DFT results

[DFT (r2SCAN)] Hf3Zr2Si4 (P41212, No. 92): mean atomic volume = 18 Å³/atom
[r2SCAN+rVV10] Sb2Se3 (P21/c): mean atomic volume = 29 Å³/atom; vs expt.: Sb2Se3 (Pnma): volume = 26.92 Å³/atom (diffraction)
[hybrid DFT (HSE06)] Sn4Te3S (Pmn21): mean atomic volume = 32 Å³/atom
[r2SCAN+U] CrVW2O8 (Cmmm, No. 65): mean atomic volume = 11 Å³/atom
[DFT (r2SCAN)] Mo11OsSi24 (P1): mean atomic volume = 13 Å³/atom
[DFT (r2SCAN)] Sc2SbS (R-3m, No. 166): mean atomic volume = 21 Å³/atom
[DFT (r2SCAN)] SrNi2Ga2 (I4/mmm, No. 139): mean atomic volume = 18 Å³/atom
[DFT (r2SCAN)] Sc2SnSb (Cmcm, No. 63): mean atomic volume = 25 Å³/atom
[DFT (r2SCAN)] Rb2CaH4 (I4/mmm): mean atomic volume = 21 Å³/atom; vs expt.: volume = 21.43 Å³/atom (diffraction)
[r2SCAN+U] BaGeF6 (R-3m): mean atomic volume = 14 Å³/atom; vs expt.: volume = 13.63 Å³/atom (diffraction)
[DFT (r2SCAN)] Ag8Cu8Hg7MnGe8S32 (I-4): mean atomic volume = 21 Å³/atom
[DFT (r2SCAN)] AgInSnS4 (Imma, No. 74): mean atomic volume = 23 Å³/atom
[DFT (r2SCAN)] NaAu4Cd2 (I4/mmm): mean atomic volume = 20 Å³/atom
[DFT (r2SCAN)] CrGe2 (P6222): mean atomic volume = 15 Å³/atom
[DFT (r2SCAN)] SnGe3 (P-4m2, No. 115): mean atomic volume = 26 Å³/atom
[DFT (r2SCAN)] ScSb15O24 (Pm, No. 6): mean atomic volume = 17 Å³/atom
[DFT (r2SCAN)] Ga2SiTe (P-4m2, No. 115): mean atomic volume = 26 Å³/atom
[DFT (r2SCAN)] NiGaO3 (P-1, No. 2): mean atomic volume = 9 Å³/atom
[HSE06+D3] Sn(SCN)F (Pnma, No. 62): mean atomic volume = 19 Å³/atom
[DFT (r2SCAN)] UTaC2 (R-3m): mean atomic volume = 13 Å³/atom
[r2SCAN+rVV10] GaAl2Te3 (C2/m): mean atomic volume = 31 Å³/atom
[r2SCAN+rVV10] Ca5Ga2As6 (Pbam, No. 55): mean atomic volume = 24 Å³/atom; vs expt.: volume = 23.90 Å³/atom (diffraction)
[DFT (r2SCAN)] Co14Al (P42/mnm, No. 136): mean atomic volume = 11 Å³/atom
[r2SCAN+rVV10] KLiTe2 (C2, No. 5): mean atomic volume = 31 Å³/atom
[DFT-LDA] Ag2S (P21/c, No. 14): mean atomic volume = 18 Å³/atom; vs expt.: volume = 18.90 Å³/atom (diffraction)
[r2SCAN+D4] Ac4Ir2Cl (R-3m): mean atomic volume = 34 Å³/atom
[DFT (r2SCAN)] DyNiSn (Pnma, No. 62): mean atomic volume = 20 Å³/atom; vs expt.: volume = 20.26 Å³/atom (diffraction)
[DFT (PBEsol)] Sc15VC8 (P3m1): mean atomic volume = 17 Å³/atom
[DFT (r2SCAN)] HfZrO4 (P21/c): mean atomic volume = 12 Å³/atom
[DFT (r2SCAN)] K3SbO4 (P2/c, No. 13): mean atomic volume = 16 Å³/atom
[DFT (r2SCAN)] KPbVO4 (Pnma, No. 62): mean atomic volume = 16 Å³/atom
[HSE06+D3] CdAl4As4Se (I-4, No. 82): mean atomic volume = 23 Å³/atom